Simulation summary

Calculations on the beryllium zinc selenide Be2ZnSe3 (Cc) with HSE06 hybrid DFT yield a volume per atom of 19 Å3/atom.
With DFT (PBEsol), we obtain for Y2RhSi2 (P4/mbm) a volume per atom of 19 Å3/atom.
With EAM (force field), we obtain for intermetallic PtPd2Au (R-3m) a volume per atom of 15 Å3/atom.
With DFT (PBEsol), we obtain for CdZn2S2Se (P63mc) a volume per atom of 22 Å3/atom.
Calculations on the holmium oxide Ho2O3 (P-3m1) with MACE-MPA-0+D3(BJ) (machine-learned potential) (remark: not the ground state) yield a volume per atom of 13 Å3/atom. When Ho2O3 (Ia-3) is measured, the volume is 14.80 Å³/atom (diffraction).
With AM05, we obtain for ordered Cs2Zn0.5Cd0.5SbH (Pm) a volume per atom of 37 Å3/atom.
Calculations on the lanthanum iridium rhodium arsenide LaIrRhAs2 (P4/nmm) with r2SCAN meta-GGA yield a volume per atom of 19 Å3/atom.
Calculations on intermetallic Pt4NiAl5 (Cmmm) with r2SCAN meta-GGA yield a volume per atom of 14 Å3/atom.
With MACE-MPA-0+D3(BJ) (machine-learned potential), we obtain for S2Sb (C2/m) a volume per atom of 23 Å3/atom.
Calculations on the palladium platinum germanide Pd2PtGe2 (Cmc2_1) with r2SCAN meta-GGA yield a volume per atom of 16 Å3/atom.
With r2SCAN meta-GGA, we obtain for GeSb2Se2Te2 (R-3m) a volume per atom of 27 Å3/atom.
Calculations on the strontium gold zinc arsenide Sr3Au2Zn2As4 (C2/m) with DFT (PBEsol) yield a volume per atom of 23 Å3/atom.
Calculations on Au2Ag3 (C2/m) with DFT (PBEsol) yield a volume per atom of 17 Å3/atom.
Calculations on the aluminum indium gallium telluride Al3InGa2Te6 (Cm) with DFT-LDA yield a volume per atom of 25 Å3/atom.
With r2SCAN meta-GGA, we obtain for the zirconium oxide Zr2O (Pnnm) a volume per atom of 16 Å3/atom.
Calculations on intermetallic MgYSc4 (P4/mmm) with PET-OMat-S (machine-learned potential) yield a volume per atom of 26 Å3/atom.
Calculations on the cadmium telluride CdTe (Pnma) with DFT (PBEsol) yield a volume per atom of 32 Å3/atom. As measured, CdTe (F-43m) has a volume of 34.01 Å³/atom (diffraction).
With DFT (PBEsol), we obtain for the nickel palladium silicide NiPdSi2 (P4mm) a volume per atom of 13 Å3/atom.
With SevenNet-0+D3(BJ) (machine-learned potential), we obtain for the magnesium tin oxide MgSn7O8 (Amm2) a volume per atom of 17 Å3/atom.
Calculations on B2PSb (R3m) with r2SCAN-L yield a volume per atom of 15 Å3/atom.
Calculations on Br4HgInPbTl (Cm) with SevenNet-l3i5 (machine-learned potential) (remark: doubtful: it relaxed to a cell whose proportions differ from the given one's by over 8%) yield a volume per atom of 39 Å3/atom.
With MACE-MPA-0 (machine-learned potential), we obtain for ordered Sr2Sn0.5Si0.5O4 (F222) a volume per atom of 17 Å3/atom.
With PBEsol+D3, we obtain for Ca6Si2SO (C2/m) a volume per atom of 23 Å3/atom.
Calculations on the hafnium niobium tungsten nitride HfNb2WN4 (P-6m2) with PET-OMat-S (machine-learned potential) yield a volume per atom of 11 Å3/atom.